DFT results

Q: What does r2SCAN with the gap of HSE06, with independent particles give for AsGe5HgSbSi2 (space group No. 5)?
A: The film's extinction coefficient k at 365 nm is 1.86 and the film's refractive index n at 365 nm is 3.87.

Task: estimate the DFT (PBEsol) result for TmH2 (space group Fm-3m).
Answer: shear modulus 59 GPa and Young's modulus 147 GPa

Q: What does DD-RSH-CAM give for Al3Mg3N5 (space group No. 160)?
A: The theoretical excess of the least direct gap over the band gap by DD-RSH-CAM is 0.00 eV.

Q: What does DFT (PBEsol) give for N6Ta4Ti (space group No. 182)?
A: The formation energy is -1.4 eV per atom.

Task: estimate the r2SCAN, from the optical spectrum result for La3N2Zn (space group No. 194) (wavelength: 633, thickness: 10).
Answer: plasma energy of the free electrons 2.69 eV

Q: What does G0W0 with spin-orbit coupling give for BiSF (space group P4/nmm)?
A: The theoretical band gap is 2.0 eV.

Task: estimate the DFT (r2SCAN) result for zircon-type yttrium orthovanadate.
Answer: electronic permittivity by r2SCAN 3.96

Task: estimate the r2SCAN with the gap of HSE06, with independent particles result for AgBrCl2Tl2 (space group No. 65).
Answer: film's extinction coefficient k at 193 nm 1.37 and film's refractive index n at 193 nm 2.00

Task: estimate the r2SCAN+U result for the (100) surface of K5CuO2(O2) (space group P212121).
Answer: surface energy 0.2 J/m²

Task: estimate the DFT (r2SCAN) result for HfN2Ti (space group No. 166).
Answer: formation energy -1.9 eV per atom

Task: estimate the isotropic Eliashberg theory in r2SCAN result for B4Li2Mg (space group No. 166) (spin-orbit: if heavy).
Answer: superconducting temperature by isotropic Eliashberg theory 8.8 K

Q: What does r2SCAN+rVV10 with independent particles and HSE06's gap, at long wavelengths give for indium monosulfide (space group No. 194)?
A: The long-wave birefringence by independent particles is 0.128 and the long-wave refractive index by independent particles is 2.55.

Task: estimate the r2SCAN+rVV10 result for BaIn2Te4 (space group No. 66).
Answer: volume 38 Å³ per atom

Q: What does r2SCAN+rVV10 give for a Cd3SSe2(010) slab (space group No. 9)?
A: The ionization potential is 6.0 eV.

Task: estimate the r2SCAN+rVV10 result for O3SSn4 (space group No. 146).
Answer: shear modulus 18 GPa and Young's modulus 47 GPa

Task: estimate the DFT (r2SCAN) result for GeLi (space group No. 63).
Answer: volume 18 Å³ per atom
In the lab, GeLi (I41/a) shows a volume of 17.23 Å³/atom (293 K, diffraction).